In experiments on SrIr2 (Fd-3m), the Debye temperature is 214 K (cubic Laves phase C15 (MgCu2 type), ceramic, calorimetric, specific heat).
Task: estimate the r2SCAN meta-GGA result for SrIr2 (Fd-3m).
Answer: highest phonon frequency 188 cm-1, mean phonon frequency 112 cm-1, Debye temperature of the mean phonon frequency 216 K, widest phonon gap 0 cm-1, zero point energy 20.9 meV/atom and isochoric specific heat at 298 K 0.154 J/(g K)